Calculated properties

## niobium trisulfide-I, start: r²SCAN
G₀W₀@r2SCAN results
least direct gap by G0W0 from r2SCAN: 1.37 eV
excess of the least direct gap over the band gap by G0W0 from r2SCAN: 0.26 eV
measured: NbS3 (type II, P21/m): band gap 0.38 eV (Peierls (CDW) gap 2Δ, below the Peierls transition, resistivity)

## Sr<sub>4</sub>AlTaO<sub>8</sub> (space group Cmmm, no. 65)
r2SCAN results
formation energy: -3.27 eV per atom

## molybdenum borosilicide (Mo<sub>5</sub>SiB<sub>2</sub>) (space group I4/mcm, no. 140)
r2SCAN results
formation energy: -0.43 eV per atom

## platinum cobaltate delafossite
r2SCAN results
density: 11.61 g/cm³
energy above competing phases: -113 meV/atom
cohesive energy: 5.10 eV/atom
states at Fermi level: 0.10 per eV per atom

## Li3ScO3 (space group P-31m)
r2SCAN results
density: 2.84 g/cm³
energy above competing phases: 101 meV/atom
cohesive energy: 5.07 eV/atom

## ordered Mg<sub>0.8</sub>Cd<sub>0.2</sub>Te(312) surface (space group I-4, no. 82)
r2SCAN+rVV10 results
surface energy: 0.45 J/m²

## NaGdSe<sub>2</sub> (space group R-3m, no. 166)
r2SCAN results
largest atomic moment: 6.99 μB
magnetisation: 0.00 T
lead of parallel spins over the best other order: -2 meV per magnetic atom

## Sc<sub>5</sub>Se<sub>4</sub>(120) surface (space group I4/m, no. 87)
r2SCAN results
work function: 3.00 eV

## Cu<sub>3</sub>GaSe<sub>4</sub> (space group I-42m, no. 121)
r2SCAN results
shear modulus: 19 GPa
Young's modulus: 52 GPa

## Sc<sub>6</sub>NiTe<sub>2</sub> (space group P-62m, no. 189)
r2SCAN+rVV10 results
formation energy: -0.76 eV per atom

## Ta2MoIr (space group Fm-3m)
r2SCAN results
density: 16.62 g/cm³
energy above competing phases: 31 meV/atom
cohesive energy: 7.57 eV/atom
states at Fermi level: 0.69 per eV per atom

## Co<sub>2</sub>Ge<sub>3</sub> (space group C2/c, no. 15)
r2SCAN results
remark: the magnetic order is undecided
largest atomic moment: 0.09 μB
magnetisation: 0.02 T
size of the spin polarisation at Fermi level: 40 %
lead of parallel spins over the best other order: 1 meV per magnetic atom

## Na<sub>2</sub>MgSnTe<sub>4</sub> (space group C2, no. 5)
r2SCAN+rVV10 results
formation energy: -0.75 eV per atom

## Ag<sub>16</sub>Zn<sub>8</sub>CrSn<sub>7</sub>Te<sub>8</sub>S<sub>24</sub>(11-2) surface (space group Cm, no. 8)
r2SCAN+rVV10 results
remark: may be polar
surface energy: 0.58 J/m²

## MgGe<sub>2</sub>O<sub>5</sub> (space group Cmcm, no. 63)
r2SCAN results
net magnetic moment: 0.00 μB per atom

## Rb<sub>2</sub>BaOsO<sub>6</sub> (space group R-3, no. 148)
r2SCAN results
formation energy: -1.79 eV per atom

## MgHgZn<sub>2</sub>Se<sub>4</sub> (space group I-42m, no. 121)
r2SCAN results
electronic permittivity: 6.50

## CoTaTe2 (space group P21/c)
optB88-vdW results
formation energy: -0.29 eV per atom

## BaCaSi (space group Pnma)
r2SCAN+rVV10 results
net magnetic moment: 0.00 μB per atom

## AgAuO2 (space group P21/c)
HSE06 results
net magnetic moment: 0.00 μB per atom

## Zn(NO<sub>3</sub>)<sub>2</sub>·2H<sub>2</sub>O (space group P2<sub>1</sub>/c, no. 14)
r2SCAN+D4 results
density: 2.66 g/cm³
energy above competing phases: -3 meV/atom

## Hf2Ru12P7 (space group P-6), interstitial He
r2SCAN results
remark: in a cell of 42 atoms
binding energy of one added He atom: -3.04 eV
volume that one added He atom takes up: 6.1 Å³

## MgZn2Se3 (space group Cc), neutral Se vacancy
r2SCAN+rVV10 results
change of the net moment by a vacancy: 0.00 μB

## CrBe15Si16As32 (space group I-4)
r2SCAN results
net magnetic moment: 0.06 μB per atom

## NZP-type calcium zirconium phosphate
r2SCAN+rVV10 results
volume: 14.5 Å³ per atom

## gadolinium vanadate (GdVO<sub>4</sub>) (space group I4<sub>1</sub>/amd, no. 141), transition: Néel
HSE06 fit to orders, Monte Carlo results
Néel temperature by the fit to orders in HSE06: 2 K
measured: Néel temperature 2.5 K (zircon, magnetic measurements)

## MnGa<sub>2</sub>F<sub>6</sub> (space group C2/c, no. 15), neutral gallium monovacancy (VGa)
r2SCAN results
change of the net moment by a vacancy: 1 μB

## Sb<sub>2</sub>Se (space group P-3m1, no. 164)
r2SCAN+D4 results
bulk modulus: 34 GPa

## Sr2MnZrO6 (space group Fm-3m)
r2SCAN+U results
volume: 12.4 Å³ per atom

## Co<sub>5</sub>Pt<sub>4</sub>(110) surface (space group I4/mmm, no. 139)
r2SCAN results
work function: 5.02 eV

## Pr<sub>2</sub>InGe<sub>2</sub> (space group P4/mbm, no. 127)
r2SCAN results
volume: 25.4 Å³ per atom
measured: volume 24.66 Å³/atom (diffraction)

## Pt<sub>6</sub>CuSn(331) surface (space group Fm-3m, no. 225)
r2SCAN results
surface energy: 1.70 J/m²